According to DFT (PBEsol), Ge_B (site 1 of 2) in Fe₂B₂O₅ (P1̄, #2) (1 of 8 replaced) has a lattice parameter a of 3.058 Å, a unit-cell edge length b of 6.355 Å, a c lattice constant of 9.343 Å, an average bond length at the dopant site (3 nearest neighbors) of 1.807 Å and a change in average atomic volume of 3.694 %.

According to DFT (PBEsol), UPS (P4/nmm, #129) has a lattice parameter a of 3.713 Å, a c lattice constant of 7.756 Å, a density ρ of 9.351 g/cm3, an average nearest-neighbor distance ⟨dNN⟩ of 2.672 Å and a separation of the closest pair of atoms of 2.625 Å. Experiment gives UPS (P4/nmm) a = 3.813, c = 7.981 Å (ZrSiS type).

According to r2SCAN meta-GGA, Pb₂Ti₄O₉F₂ (C2/m, #12) has a lattice parameter a of 14.77 Å, a unit-cell edge length b of 3.825 Å, a c lattice constant of 10.27 Å, a density ρ of 6.168 g/cm3, an average nearest-neighbor distance ⟨dNN⟩ of 1.990 Å and an angle between the a and c axes of the conventional cell of 133.0 degrees. Measurements on it find a = 14.63, b = 3.83 Å (powder, synchrotron X-ray Rietveld refinement, on the paper's own axes).

At the r2SCAN meta-GGA level, In₂GaSb₃ (C2/m, #12) (remark: doubtful: the k-mesh, or the interpolation on it, may be too coarse) shows a lattice parameter a of 7.202 Å, a unit-cell edge length b of 12.74 Å and a c lattice constant of 4.212 Å.

According to r2SCAN meta-GGA, full-Heusler TiMn₂Al (remark: doubtful) has a lattice parameter a of 5.988 Å.

At the r2SCAN meta-GGA level, Cu_Pt in Y₄PtAl₃ (Pmm2, #25) (1 of 4 replaced) shows a lattice parameter a of 3.876 Å, a unit-cell edge length b of 4.405 Å, a c lattice constant of 11.32 Å, an average bond length at the dopant site (9 nearest neighbors) of 2.984 Å and a change in average atomic volume of -0.031 %.

According to DFT (PBEsol), Cl substituting for I (site 2 of 2) in InSnI3 (Cmcm) (1 in 18) has a lattice parameter a of 4.477 Å, a unit-cell edge length b of 14.74 Å, a c lattice constant of 11.47 Å, an average bond length at the dopant site (4 nearest neighbors) of 3.121 Å and a change in average atomic volume of -0.851 %.

According to r2SCAN meta-GGA, In_Zn (site 1 of 3) in YbZn₁₁ (I4₁/amd, #141) (1 of 22 replaced) has a lattice parameter a of 10.55 Å, a c lattice constant of 6.762 Å, an average bond length at the dopant site (12 nearest neighbors) of 2.879 Å and a change in average atomic volume of 2.553 %.

According to r2SCAN meta-GGA, YAu₂Al₄Si (P4/nmm, #129) has a lattice parameter a of 5.921 Å and a c lattice constant of 8.405 Å.

According to DFT (PBEsol), Eu₂O₂S (P3̄m1, #164) has a lattice parameter a of 3.840 Å and a c lattice constant of 6.638 Å. When it is measured, a = 3.872, c = 6.686 Å (La2O3 type).

According to DFT (PBEsol), Ba_La in LaO₂ (Immm, #71) (1 of 10 replaced) has a lattice parameter a of 3.761 Å, a unit-cell edge length b of 4.374 Å, a c lattice constant of 12.01 Å, an average bond length at the dopant site (8 nearest neighbors) of 2.681 Å and a change in average atomic volume of 2.245 %.

According to DFT (PBEsol), Bi₂Se₃O₁₀ (C2/c, #15) has a lattice parameter a of 15.90 Å, a unit-cell edge length b of 7.540 Å, a c lattice constant of 7.994 Å and an angle between the a and c axes of the conventional cell of 112.3 degrees. When it is measured, b = 7.438 Å (single crystal, 173 K, single-crystal X-ray diffraction, on the paper's own axes).

At the HSE06 hybrid DFT level, Au_Ga (site 1 of 2) in alpha′-Ga₂S₃ (Cc, #9) (1 of 24 replaced) shows a lattice parameter a of 11.42 Å, a unit-cell edge length b of 6.502 Å, a c lattice constant of 7.058 Å, an average bond length at the dopant site (4 nearest neighbors) of 2.487 Å and a change in average atomic volume of 0.553 %.

According to r2SCAN meta-GGA, Nb2Mo3 (R-3m) has a lattice parameter a of 4.525 Å and a c lattice constant of 13.96 Å.

At the r2SCAN meta-GGA level, Rh2AgSn4 (R-3m) shows a lattice parameter a of 4.277 Å and a c lattice constant of 28.10 Å.

According to r2SCAN meta-GGA, Ba₈La (I4/mmm, #139) has a lattice parameter a of 12.99 Å, a c lattice constant of 6.528 Å, a density ρ of 3.730 g/cm3, an average nearest-neighbor distance ⟨dNN⟩ of 4.194 Å and a separation of the closest pair of atoms of 4.156 Å.

According to r2SCAN meta-GGA, AgNi2VS4 (P-42m) has a lattice parameter a of 5.336 Å and a c lattice constant of 5.810 Å.

At the r2SCAN meta-GGA level, Bi_Ge (site 1 of 2) in Y₈Ge₅Te (I4̄, #82) (1 of 10 replaced) shows a lattice parameter a of 8.997 Å, a c lattice constant of 8.849 Å, an average bond length at the dopant site (8 nearest neighbors) of 3.181 Å and a change in average atomic volume of 1.627 %.

At the HSE06 hybrid DFT level, MgZrO₃ (R3̄, #148) shows a lattice parameter a of 5.328 Å, a c lattice constant of 14.11 Å, a density ρ of 4.696 g/cm3, an average nearest-neighbor distance ⟨dNN⟩ of 2.037 Å and a separation of the closest pair of atoms of 2.023 Å.

According to r2SCAN meta-GGA, HfTiAg2 (Cmm2) has a lattice parameter a of 4.731 Å, a unit-cell edge length b of 4.740 Å, a c lattice constant of 6.454 Å, a density ρ of 10.14 g/cm3, an average nearest-neighbor distance ⟨dNN⟩ of 2.828 Å and a mean Ti–neighbor distance (14 nearest neighbors) of 3.057 Å.

According to r2SCAN meta-GGA, Ge_P (site 3 of 3) in Ga₈P₇As (R3, #146) (1 of 14 replaced) has a lattice parameter a of 9.552 Å, a c lattice constant of 11.59 Å, an average bond length at the dopant site (4 nearest neighbors) of 2.462 Å and a change in average atomic volume of 0.409 %.

At the DFT (PBEsol) level, a (110) film of TiMoGe₄ (with a thickness of about 8 Å, orientation given in the ordered crystal's own axes) shows a lattice parameter a of 4.924 Å, a unit-cell edge length b of 8.731 Å, an average nearest-neighbor distance ⟨dNN⟩ of 2.555 Å and a thickness excluding van der Waals radii of 7.856 Å.

According to r2SCAN meta-GGA, Ni substituting for Pt (next to 3 Co, 3 Cu and 6 Pt) in Co2Pt2Cu3 (R3m) (25% Ni) has a lattice parameter a of 2.611 Å, a c lattice constant of 44.16 Å, an average bond length at the dopant site (12 nearest neighbors) of 2.544 Å and a change in average atomic volume of -3.065 %.

At the r2SCAN meta-GGA level, Pb_Ga in ScIrGa (Pnma, #62) (1 of 8 replaced) shows a lattice parameter a of 6.412 Å, a unit-cell edge length b of 4.301 Å, a c lattice constant of 7.560 Å, an average bond length at the dopant site (4 nearest neighbors) of 2.693 Å and a change in average atomic volume of 2.484 %.